DFT results

At the HSE06 hybrid DFT level, La4Au3Pb [Pmm2] shows a bulk modulus of 61 GPa.

According to PET-OMat-S (machine-learned potential), Ti₂MnIr₂PdSn₂ [P4̄m2] has a bulk modulus of 169 GPa.

According to MACE-MPA-0 (machine-learned potential), Co8InGeAl6 [Fmmm] has a bulk modulus of 180 GPa.

At the SevenNet-0 (machine-learned potential) level, Eu₂Zn₇Al [P4̄m2] shows a bulk modulus of 52 GPa.

At the PET-OMat-S (machine-learned potential) level, Ru₄Ni [Immm] shows a bulk modulus of 270 GPa.

According to EAM (force field), Pd7Cu2 [C2/m] has a bulk modulus of 180 GPa.

At the PET-OMat-S+D3(BJ) (machine-learned potential) level, CH₂As₄ [P1] (remark: doubtful: it relaxed to a cell whose proportions differ from the given one's by over 8%) shows a bulk modulus of 17 GPa.

According to HSE06 hybrid DFT, CaCoCuSi2 [I-4m2] (remark: doubtful: a missing or small moment may come from starting with too little spin, or none) has a bulk modulus of 112 GPa.

According to r2SCAN meta-GGA, MgScZr [I4mm] has a bulk modulus of 61 GPa.

According to GGA-PBEsol, Ba2ZnMoO6 [Fm-3m] has a bulk modulus of 142 GPa.

According to GGA-PBEsol, TlGaTe₂ [I4/mcm] has a bulk modulus of 29 GPa.

According to GGA-PBEsol, baddeleyite-type TiO₂ [P2₁/c] has a bulk modulus of 197 GPa. In experiments on it, the bulk modulus is 290 GPa (powder, high-pressure X-ray diffraction).

At the PET-MAD-S 1.6 (machine-learned potential) level, Ta₄SnC₂S [P6̄m2] shows a bulk modulus of 171 GPa.

According to PET-MAD-S 1.6+D3(BJ) (machine-learned potential), Bi₆Se₄S₂Te₃ [C2/m] has a bulk modulus of 34 GPa.

According to MACE-MPA-0 (machine-learned potential), Nb₃TiSi₂Sn₂ [P3̄m1] (P3̄m1 ordering, 20% unlike pairs) has a bulk modulus of 126 GPa.

At the SevenNet-0 (machine-learned potential) level, ScLi₄Sn [F4̄3m] shows a bulk modulus of 41 GPa.

At the r2SCAN meta-GGA level, La3Sb2Te [P-3m1] shows a bulk modulus of 56 GPa.

According to PET-OMat-S (machine-learned potential), Ta₃VCrN₅ [R3m] has a bulk modulus of 263 GPa.

At the SevenNet-l3i5 (machine-learned potential) level, W₅Mn [Cmmm] shows a bulk modulus of 273 GPa.

According to rVV10, SnPAs₂ [R3m] has a bulk modulus of 36 GPa.

According to PET-OMat-S (machine-learned potential), PuIn₂ [Fd3̄m] has a bulk modulus of 49 GPa.

At the GGA-PBEsol level, LaYCu2Si2 [P-3m1] shows a bulk modulus of 97 GPa.

According to MACE-MPA-0 (machine-learned potential), La₂Ga₂ZnCd [P3̄m1] has a bulk modulus of 50 GPa.

At the PET-OMAD-S (machine-learned potential) level, TaCo2Al5 [I4/mmm] (at 6 GPa) shows a bulk modulus of 167 GPa.